First-principles data

* MgAlCrS4 in Imma: r²SCAN net spin moment 0.00 μB/atom
* Ba2CuScO4 in P4/mmm: r²SCAN net spin moment 0.00 μB/atom
* zinc blende CdSe: r²SCAN bulk modulus K 51 GPa [measured: CdSe (P63mc): bulk modulus 53.4 GPa]
* BiScTe3 in R3m: the RPA on formation and cohesion (on r2SCAN's orbitals) RPA atomization energy per atom 3.43 eV per atom, formation energy in the random phase approximation -0.805 eV per atom
* Fe7Ni5 in C2/m: r²SCAN bulk modulus K 189 GPa
* CaB2C2 in I4/mcm: AFQMC on cohesion (with the RPA's size correction) auxiliary-field QMC cohesive energy E_coh 6.157 eV per atom, ratio of the correlation contribution to the total cohesive energy 27 %
* Ca2Sc2FeAl3 in P4/mmm: r²SCAN largest atomic magnetic moment 3.09 μB, net magnetization 0.16 T, absolute spin polarisation at the Fermi level 7 %, lowest energy among non-FM spin configurations, referenced to FM 5 meV per magnetic atom
* (10-11)-oriented Li4Pt3Si surface in R32: r²SCAN surface energy per unit area 1.11 J/m2
* (0 1 0)-oriented BaCd2O3 surface in Pmmn: r2SCAN+rVV10 surface energy per unit area 0.99 J/m2
* Ga3Te in R-3m: r2SCAN+rVV10 density ρ 6.35 g/cc, decomposition energy ΔE_d (compound minus competing phases) 202 meV/atom, cohesive energy of the solid 2.91 eV per atom, DOS at E_F 0.38 per eV per atom
* BaCaSi in Pnma: HSE modulus of elasticity (HSE06) 51 GPa, shear modulus 20.7 GPa, K_HSE06 33 GPa, polycrystalline Poisson's ratio 0.242
* (0 0 1)-oriented VO2 surface in C2: r²SCAN workfunction 5.08 eV [measured: VO2 (P21/c): work function 4.81 eV]
* Ca2BiMnO6 in P21/c: HSE E_form -2.00 eV per atom
* MnFeB3 in Cmcm: r2SCAN+DMFT at 600 K with a fixed double counting magnetic-ion contribution to the states at the poorer edge of the DMFT gap (0 if there is no gap or a wide band sets it) 0.00 %
* Li2Ba2Tl in C2/c: r²SCAN calculated band gap 0.00 eV
* BaRuO4 in P21/c: PBEsol+DMFT at 600 K, paramagnetic instantaneous on-site magnetic moment m_inst (DMFT) 1.969 μB, long-time local moment from DMFT 1.30 μB, calculated paramagnetic-phase band gap from dynamical mean-field theory 0.5 eV
* (10-12)-oriented ScHf2N3 surface in P-3m1: r²SCAN surface energy per unit area 1.64 J/m2
* Th2AlC2 in I4/mmm: derived from the RPA on the volume (on r2SCAN's orbitals) RPA partial density of Th 8.26 g/cc
* (0001)-oriented MgSb2Te4 surface in R-3m: r2SCAN+rVV10 surface energy per unit area 0.16 J/m2
* LiGaSnSe4 in I-4: HSE calculated band gap 2.30 eV
* Li2CaGeSe4 in I-42m: r²SCAN density ρ 3.98 g/cc, decomposition energy ΔE_d (compound minus competing phases) 19 meV/atom, cohesive energy of the solid 3.64 eV per atom
* InNbO3 in R3m: r²SCAN density ρ 6.19 g/cc, decomposition energy ΔE_d (compound minus competing phases) 179 meV/atom, cohesive energy of the solid 5.63 eV per atom
* Ba2SrSeO6 in Fm-3m: r2SCAN+rVV10 bulk modulus K 121 GPa
* CaHgZn2S4 in I-42m: r²SCAN E_form -1.04 eV per atom
* (1 1 -1)-oriented Cu2Al2TeS3 surface in C2: r²SCAN surface energy per unit area 0.49 J/m2
* ScTiO3 in R-3: r2SCAN+U largest atomic magnetic moment 0.67 μB, net magnetization 0.00 T, lowest energy among non-FM spin configurations, referenced to FM -1.3 meV per magnetic atom
* ScNi4Cu in F-43m: r²SCAN density ρ 7.75 g/cc, decomposition energy ΔE_d (compound minus competing phases) 0 meV/atom, cohesive energy of the solid 4.70 eV per atom, DOS at E_F 0.96 per eV per atom
* (1 1 0)-oriented Mg2VO4 surface in I41/amd: r²SCAN ionization energy 4.26 eV
* LiP in P21/c: diffusion Monte Carlo on cohesion (with LDA's fixed nodes, against r2SCAN) DMC correction to the cohesive energy -0.02 eV per atom
* Sc2BeSi in P21/m: r²SCAN bulk modulus K 90 GPa
* Na2Cu5Si4O14 in P-1: r2SCAN+U density ρ 3.94 g/cc, decomposition energy ΔE_d (compound minus competing phases) 13 meV/atom
* SrMg2(PO4)2 in P-3: derived from AFQMC on cohesion (with the RPA's size correction) correlation contribution to E_coh 1.80 eV per atom